{"formula": "phosphorus", "sg": "P2/m, no. 10", "case": "-0.5% uniaxial strain along [010]", "xc": "r²SCAN+D3(BJ)", "volume [Å³/atom]": 19.9, "experimental value": "unstrained P (Cmce): volume 19.03 Å³/atom (293 K, diffraction)"}
{"formula": "Pt2AgAu", "sg": "P2/m", "case": "-1% biaxial strain in the (001) plane", "xc": "HSE06", "computed band gap [eV]": 0.00}
{"formula": "Y-La-Cu compound YLaCu", "sg": "Cmcm, no. 63", "xc": "WC", "formation energy [eV/atom]": -0.02}
{"formula": "WSO2", "sg": "Cmmm, no. 65", "xc": "HSE12s+SOC", "remark": "doubtful: the cell and its end members may not have kept one structure", "energy of mixing from WO3 and WS3 in the P6/mmm structure [meV/atom]": 307.6}
{"formula": "Zn6S5Se", "sg": "P31m, no. 157", "xc": "PBEsol+D3", "remark": "doubtful: it includes the strain energy of another functional's geometry", "formation energy [eV/atom]": -0.84}
{"formula": "ordered Sc0.5In0.5N", "sg": "Cmmm, no. 65", "xc": "r²SCAN", "remark": "doubtful", "hole mass (harmonic mean over directions) [m_e]": 0.689}
{"formula": "NaAgGa2Te4 (sodium silver gallium telluride)", "sg": "I-4, no. 82", "xc": "SCAN", "volume [Å³/atom]": 32.0}
{"formula": "Hf2SnSe6 (hafnium tin selenide)", "sg": "P-3m1, no. 164", "case": "+1.5% biaxial strain in the (0001) plane", "xc": "rVV10", "lowest optical phonon at the zone centre (negative if imaginary) [cm⁻¹]": 17.43}
{"formula": "LaHf2NbO8 (lanthanum hafnium niobium oxide)", "sg": "I-4, no. 82", "xc": "r²SCAN+rVV10", "volume [Å³/atom]": 12.3}
{"formula": "HfVPd2Si4 (hafnium vanadium palladium silicide)", "sg": "P4/mmm, no. 123", "xc": "PBEsol", "bulk modulus [GPa]": 169}
{"formula": "beta-titanium tribromide", "sg": "P6_3/mcm, no. 193", "xc": "r²SCAN+D3(BJ)", "computed band gap [eV]": 0.00}
{"formula": "SrHf2Pt2", "sg": "I4/mmm", "xc": "HSE12s", "computed band gap [eV]": 0.00}
{"formula": "In3Ga2P4Sb", "sg": "Cm", "xc": "r²SCAN", "electron effective mass [m_e]": 0.07}
{"formula": "TaFe4Pd", "sg": "F-43m", "xc": "PBEsol", "bulk modulus [GPa]": 230}
{"formula": "wurtzite boron nitride", "case": "+1.12% shear strain between [1-100] and [11-20]", "xc": "PBEsol", "energy relative to the unstrained cell [meV/atom]": 0.930, "shear stress [GPa]": 4.530}
{"formula": "ordered BeBr1.5I0.5", "sg": "Cm, no. 8", "case": "on the lattice of Be2Cl3I", "xc": "HSE06+D3", "remark": "without LO-TO splitting", "highest zone-center phonon [cm-1]": 605}
{"formula": "CaSrNBr", "sg": "P6_3mc, no. 186", "xc": "v2-sregTM", "remark": "doubtful", "hole mass (harmonic mean over directions) [m_e]": 2.974}
{"formula": "LaLiNBr", "sg": "R3m, no. 160", "xc": "r²SCAN", "formation energy [eV/atom]": -1.67}
{"formula": "TaW4Mo", "sg": "P-3m1", "xc": "MACE-MPA-0 (machine-learned potential)", "formation energy [eV/atom]": -0.07}
{"formula": "Ca2SnTe3 (calcium tin telluride)", "sg": "Immm, no. 71", "case": "-1% uniaxial strain along [010]", "xc": "PBEsol", "remark": "doubtful", "static dielectric constant": 35.9}
{"formula": "Li-Rh-Ni-In compound LiRhNiIn", "sg": "F-43m, no. 216", "xc": "r²SCAN+rVV10", "density of states within about 0.2 eV of the Fermi level [states/eV per atom]": 0.382, "mean Fermi velocity [10⁵ m/s]": 5.546}
{"formula": "TaPtCoAl", "sg": "P4mm", "xc": "r²SCAN", "resistivity times mean free path, ρλ (in the basal plane) [10⁻¹⁶ Ω m²]": 12.15, "resistivity times mean free path, ρλ (along c) [10⁻¹⁶ Ω m²]": 18.05}
{"formula": "La2Sc2Sn2N", "sg": "I4/mmm", "case": "on the lattice of La2Sc2Ge2N", "xc": "MS-PBEl", "density of states within about 0.2 eV of the Fermi level [states/eV per atom]": 0.697}
{"formula": "Rh-Ru compound Rh5Ru", "sg": "P4/mmm, no. 123", "xc": "PET-OMAD-S (machine-learned potential)", "elastic constant C44 [GPa]": 205.2, "Poisson's ratio (Hill average)": 0.231, "longitudinal speed of sound in a polycrystal [km/s]": 6.478, "transverse speed of sound in a polycrystal [km/s]": 3.833, "elastic Debye temperature [K]": 531.5}